Formula  Space group  Case  Theory  Result  observed
U₂N₂Te  I4/mmm  +1.8% shear strain between [100] and [001]  HSE06 hybrid DFT  maximum site-projected spin moment 1.536 μ_B  -
VOBr2  Immm  spins ferromagnetic  HSE06+D3(BJ)  maximum site-projected spin moment 1.106 μ_B  -
Sr₂CuWO₆  C2/m  -  mBEEF  maximum site-projected spin moment 0.714 μ_B  Sr2CuWO6 (I4/m): ordered moment = 0.57 μB (for Cu, 3 K, high-flux neutron powder diffraction)
NaCrHfTe4  Cm  spins alternating (110) planes  r2SCAN+rVV10  maximum site-projected spin moment 3.259 μ_B  -
KGdTe₄  P4/nbm  -  r2SCANh  maximum site-projected spin moment 7.114 μ_B  -
ZrMnO₄  P2₁/c  at 3 GPa  r2SCAN meta-GGA  maximum site-projected spin moment 2.780 μ_B  -
MgV2ZrO6  R3  spins ferromagnetic  mBJ  maximum site-projected spin moment 1.845 μ_B  -
Mo₃VS₈  P-6m2  +1.5% biaxial strain in the (0001) plane  HSE06+D3(BJ)  maximum site-projected spin moment 1.143 μ_B  -
SrVF₆  R-3m  spins ferromagnetic  TASK  maximum site-projected spin moment 1.042 μ_B  -
Li₂BaCrO₄  I-42m  spins up-up-down-down  HSE06 hybrid DFT  maximum site-projected spin moment 1.866 μ_B; ΔE relative to the FM-initialised state -0.423 meV per Cr atom  -
MnRhAsO  Pmmn  spins up-down-up-down  DFT-LDA  maximum site-projected spin moment 2.953 μ_B  -
Cr₄AgHgSe₈  F-43m  spins tetrahedral  HISS  maximum site-projected spin moment 2.925 μ_B; ΔE relative to the FM-initialised state 73.52 meV per Cr atom  -
PbMn2F6  P-31m  on the lattice of PbCo2F6  HSE06 hybrid DFT  maximum site-projected spin moment 4.628 μ_B  -
PrTeCl  P4/nmm  -  LC-ωPBE  maximum site-projected spin moment 1.895 μ_B  -
YFeO₃  Imma  -  HSE06 hybrid DFT  maximum site-projected spin moment 4.252 μ_B  -
C₄H₁₂CuN₂O₄  P2₁/c  -  PBEsol+U+SOC  maximum site-projected spin moment 0.637 μ_B; largest absolute orbital contribution to an atom's magnetic moment 0.041 μ_B  -